First-principles data

1. CuGaSb [I4mm, #107]: r2SCAN+D3(BJ) mean atomic volume 18.6 Å3/atom
2. C10H10Cl4N2Pt [C2/m], at 1.5 GPa: rVV10 mean atomic volume 10.9 Å3/atom [experiment: C10H10Cl4N2Pt (C2/m) at ambient pressure: volume = 11.74 Å³/atom (173 K, diffraction)]
3. CsTlVF₂Br₄ [I4̄m2, #119]: HSE06 hybrid DFT mean atomic volume 31.8 Å3/atom
4. TaNi₆Sb [P4/mmm, #123]: r2SCAN meta-GGA mean atomic volume 12.3 Å3/atom
5. C54 TiGe2 [Fddd], -3% uniaxial strain along [010]: PET-MAD-S 1.6 (machine-learned potential) mean atomic volume 15.5 Å3/atom [experiment: unstrained TiGe2 (Fddd): volume = 15.97 Å³/atom (diffraction)]
6. Nd₂CuO₄ [I4/mmm, #139]: r2SCAN meta-GGA mean atomic volume 13.2 Å3/atom [experiment: volume = 13.57 Å³/atom (293 K, diffraction)]
7. In₄Al₂NAs₅ [P3m1, #156]: PET-OMat-S+D3(BJ) (machine-learned potential) mean atomic volume 24.2 Å3/atom
8. PbTe [P6₃/mmc, #194], started as NiAs type: DFT (PBEsol) mean atomic volume 34.0 Å3/atom [experiment: PbTe (Fm-3m): volume = 33.90 Å³/atom (diffraction)]
9. AuNiSn [P-62m], +1.6% biaxial strain in the (11-20) plane: r2SCAN meta-GGA mean atomic volume 17.0 Å3/atom
10. Sc₂ZrPd [P4/mmm, #123]: MACE-MPA-0 (machine-learned potential) mean atomic volume 20.6 Å3/atom
11. TiNb2Ga3 [Cmmm]: r2SCAN+D3(BJ) mean atomic volume 15.7 Å3/atom
12. Mn₄GaC₂As [P6̄m2, #187], spins ferromagnetic: DFT (PBEsol) mean atomic volume 10.8 Å3/atom
13. BaRu₂Ge₂ [Fddd, #70], +3% biaxial strain in the (010) plane: DFT (PBEsol) mean atomic volume 21.8 Å3/atom
14. LaYFe₂CSi₂ [Cm, #8], -2.4% uniaxial strain along [010]: r2SCAN meta-GGA mean atomic volume 16.5 Å3/atom
15. PdAlF₆ [C2/m, #12]: r2SCAN+rVV10 mean atomic volume 11.6 Å3/atom
16. MgZr₂Pt₉ [P4/mmm, #123], +2% biaxial strain in the (110) plane: r2SCAN meta-GGA mean atomic volume 16.3 Å3/atom
17. Ca2Ni3CuSiGe [P3m1]: HSE06 hybrid DFT mean atomic volume 17.5 Å3/atom
18. TiPt₂S₂Se₄ [P3̄m1, #164], +2% biaxial strain in the (0001) plane: r2SCAN+D3(BJ) mean atomic volume 21.0 Å3/atom
19. VCo₂ [Immm, #71]: BEEF-vdW mean atomic volume 11.5 Å3/atom
20. HfTaNb₄B₈ [C2/m, #12], +1.5% biaxial strain in the (001) plane: r2SCAN meta-GGA mean atomic volume 10.8 Å3/atom
21. Pd₃AgSn₂Sb₆ [R3̄, #148]: BEEF-vdW mean atomic volume 25.2 Å3/atom
22. LaYAl₂O₆ [Imm2, #44], at 9 GPa: SevenNet-0 (machine-learned potential) mean atomic volume 10.3 Å3/atom
23. C₁₀H₆O₆ [C2/c, #15], at 3 GPa: r2SCAN+D3(BJ) mean atomic volume 8.6 Å3/atom [experiment: C10H6O6 (C2/c) at ambient pressure: volume = 10.47 Å³/atom (296 K, diffraction)]
24. ordered Ba₀.₂₅Ca₀.₇₅S [Cmmm, #65], P2/m order: HSE06 hybrid DFT mean atomic volume 25.6 Å3/atom
25. PdPtSi [P4/nmm, #129]: MS-B86bl mean atomic volume 15.3 Å3/atom
26. Ti₂S [P6₃/mmc, #194]: r2SCAN+SOC mean atomic volume 16.1 Å3/atom [experiment: Ti2S (Pnnm): volume = 14.72 Å³/atom (diffraction)]
27. PtF4 [I41md], +0.75% uniaxial strain along [110]: BLYP mean atomic volume 14.0 Å3/atom [experiment: unstrained PtF4 (Fdd2): volume = 12.71 Å³/atom (293 K, diffraction)]
28. Sb4N6O [Pnnm]: HSE06 hybrid DFT mean atomic volume 21.3 Å3/atom
29. UPSe [P4/nmm]: PET-OMat-S (machine-learned potential) mean atomic volume 20.7 Å3/atom [experiment: volume = 21.30 Å³/atom (diffraction)]
30. CdInBr₃ [Pnma, #62]: DFT (PBEsol) mean atomic volume 28.9 Å3/atom
31. Zr₃IrCoNiAl₃ [P6̄2c, #190]: DFT (PBEsol) mean atomic volume 16.0 Å3/atom
32. Y₂In₄O₉ [Cm, #8]: PET-MAD-S 1.6 (machine-learned potential) mean atomic volume 12.8 Å3/atom